Computed values

r²SCAN run on W2PtSi3 (Cm) finished: mean distance from the Pt site to its 10 nearest neighbours = 2.746 Å
GGA-PBE run on Ti2Sn2WSe10, 2D sheet finished: density of states within about 0.2 eV of the Fermi level = 0.401 states/eV per atom
GFN1-xTB (tight binding) run on 3R-tungsten disulfide (R3m, No. 160), -0.8% uniaxial strain along [11-20] finished: theoretical smallest direct gap = 2.129 eV [experimental value: unstrained WS2 (3R, R3m): smallest direct gap = 2.06 eV (77 K, A exciton transition energy, exciton binding not added)]
LDA run on ordered Sn0.25Ge0.75S (C2/m, No. 12), -2% biaxial strain in the (001) plane finished: theoretical band gap = 0.00 eV [experimental value: Sn0.25Ge0.75S (Pnma): band gap = 1.4 eV (nanostructure, diffuse reflectance)]
SevenNet-0 (machine-learned potential) run on TaWMo2P4 (Cm, No. 8), +2% biaxial strain in the (100) plane finished: energy relative to the unstrained cell = 11.68 meV/atom, mean in-plane stress, positive in tension = 5.960 GPa
GGA-PBE run on ferroelectric lithium niobate (R3c, No. 161), -0.5% uniaxial strain along [11-20] finished: energy relative to the unstrained cell = 0.129 meV/atom, uniaxial stress, positive in tension = -0.754 GPa
GGA-PBEsol run on CaMgGe (F-43m) finished: lattice constant a = 6.722 Å, density = 2.997 g/cm³, mean distance to the nearest neighbour = 2.911 Å
LDA run on GeSSe, sheet, on the lattice of SnSSe (remark: doubtful) finished: ionization potential = 6.83 eV
LDA run on TiMoS3Se (P3m1), on the lattice of WMoS3Se finished: density of states within about 0.2 eV of the Fermi level = 0.250 states/eV per atom
GGA-PBEsol run on ordered W0.5Mo0.5O3 (P4/nmm, No. 129), -0.5% biaxial strain in the (110) plane finished: lowest optical phonon at the zone centre (negative if imaginary) = -213.4 cm⁻¹
LDA run on Tl5Ga3 (C2/m, No. 12) finished: volume = 24.4 Å³/atom
GGA-PBE run on ordered Zn2Sn0.5Si0.5O4 (F-43m, No. 216) finished: electron effective mass = 0.23 m_e
MACE-MPA-0 (machine-learned potential) run on Sr2Mg3As2O2 (I4/mmm) finished: elastic constant C44 = 43.63 GPa
GGA-PBEsol run on Li4BaMgSi2 (Pmm2, No. 25), -3.6% biaxial strain in the (100) plane finished: energy relative to the unstrained cell = 12.76 meV/atom, mean in-plane stress, positive in tension = -2.824 GPa
GGA-PBE run on SrMg (Pm-3m, No. 221), at 4 GPa finished: volume = 31.4 Å³/atom
GGA-PBE run on TaMoCo3Ni3 (Pm, No. 6), -0.75% biaxial strain in the (001) plane finished: density of states within about 0.2 eV of the Fermi level = 0.690 states/eV per atom, energy relative to the unstrained cell = 1.923 meV/atom, mean in-plane stress, positive in tension = -3.437 GPa
LDA run on ordered Ba0.5Sr0.5F2 (P4/mmm, No. 123) finished: lowest optical phonon at the zone centre (negative if imaginary) = 116.9 cm⁻¹
GGA-PBE run on barium hydride (P4_2/mnm, No. 136) finished: formation energy = -0.36 eV/atom [experimental value: BaH2 (Pnma): formation enthalpy = -178.7 kJ/mol, or -0.6174 eV/atom (single crystal, 298 K)]
SevenNet-l3i5 (machine-learned potential) run on Pb2ZrTaO6 (P4/mmm, No. 123), -2.25% biaxial strain in the (001) plane, other dimensions held finished: energy relative to the unstrained cell = 17.98 meV/atom, mean in-plane stress, positive in tension = -9.525 GPa
optB88-vdW run on ordered PtS0.5Se1.5 (Cm, No. 8), +1.6% biaxial strain in the (100) plane, other dimensions held (remark: doubtful) finished: density of states within about 0.2 eV of the Fermi level = 0.201 states/eV per atom
PBE+U run on Ba3Ti2SnO9 (Pmm2, No. 25) finished: theoretical band gap = 2.28 eV
GGA-PBEsol run on ordered Mg0.5Cd0.5S (P4/mmm, No. 123) (remark: doubtful: the gap is so narrow that the bands may be crossed or inverted) finished: theoretical smallest direct gap = 1.393 eV
MACE-MPA-0 (machine-learned potential) run on InGaNAs (P3m1, No. 156) finished: shear modulus (Hill average) = 29.81 GPa, Young's modulus (Hill average) = 78.66 GPa, elastic constant C11 = 123.3 GPa, elastic constant C12 = 57.94 GPa, elastic constant C13 = 44.48 GPa, elastic constant C33 = 114.2 GPa
GGA-PBEsol run on Y2GaVO7 (Cm, No. 8), -2.25% uniaxial strain along [010], other dimensions held finished: energy relative to the unstrained cell = 3.785 meV/atom, uniaxial stress, positive in tension = -3.387 GPa
MEAM (force field) run on CoPd (P-6m2, No. 187), +1.2% uniaxial strain along [11-20] finished: volume = 13.2 Å³/atom
GW (G₀W₀@PBE) run on hexagonal gallium nitride, +4.5% shear strain between [1-100] and [0001] finished: theoretical smallest direct gap = 2.941 eV [experimental value: unstrained GaN (P63mc): band gap = 3.3 eV (0 K, direct)]
rVV10 run on TiMoSe4 (P2/m, No. 10) finished: volume = 21.7 Å³/atom
LDA run on orthorhombic nickel germanide (Pnma, No. 62), +1.6% uniaxial strain along [100] finished: density of states within about 0.2 eV of the Fermi level = 0.306 states/eV per atom
GW (G₀W₀@PBE) run on GaBP2 (P-4m2, No. 115) finished: theoretical smallest direct gap = 1.433 eV
GGA-PBEsol run on Ti (Fm-3m) finished: volume = 16.7 Å³/atom [experimental value: Ti (P63/mmc): volume = 17.66 Å³/atom (diffraction)]
PET-OMAD-S+D3(BJ) (machine-learned potential) run on Ge5SiP6 (Cm, No. 8), +1.2% uniaxial strain along [100] finished: volume = 18.5 Å³/atom
PET-MAD-S 1.6 (machine-learned potential) run on niobium diselenide, 2D sheet finished: lowest optical phonon at the zone centre (negative if imaginary) = 111.8 cm⁻¹